First-principles data

HSE06 run on tetragonal MgY2SiO6 [I4/m], with the lattice vectors of MgLa2SiO6 finished: calculated minimum direct energy gap = 5.263 eV
r2SCAN run on α-CuInSe2, uniaxially strained by -1.6% along [110] (remark: without LO-TO splitting) finished: highest phonon wavenumber at q = 0 (without LO–TO splitting) = 214 cm-1; vs measured: unstrained CuInSe2 (I-42d): highest zone-centre phonon 212 cm⁻¹ (unpolarised far-infrared reflectivity)
HSE06 run on wurtz-stannite Ag2CdSiS4, -0.8% (010) biaxial strain finished: calculated bandgap energy = 2.2 eV; vs measured: unstrained Ag2CdSiS4 (Pmn21): band gap 2.56 eV (powder, diffuse reflectance)
r2SCAN+D3(BJ) run on monoclinic InAlSe2Te [Cm] finished: atomic volume = 26 Å³/atom
rev-vdW-DF2 run on rhombohedral Mg2Cd3Se3Te2 [R3m] finished: atomic volume = 31 Å³/atom
MS1 run on tetragonal TaRhNi2 [I-4m2] finished: density of states within about 0.2 eV of the Fermi energy = 0.699 states/eV per atom, mean Fermi speed = 3.150 10⁵ m/s
SCAN+rVV10 run on rock-salt MgSe, uniaxially strained by -0.75% along [111] finished: atomic volume = 20 Å³/atom
MACE-MPA-0 (machine-learned potential) run on cubic ScAgZn2 [F-43m] finished: vL (polycrystal) = 3.950 km s⁻¹, S-wave velocity of the polycrystalline material = 1.797 km s⁻¹, ΘD (elastic) = 233.9 K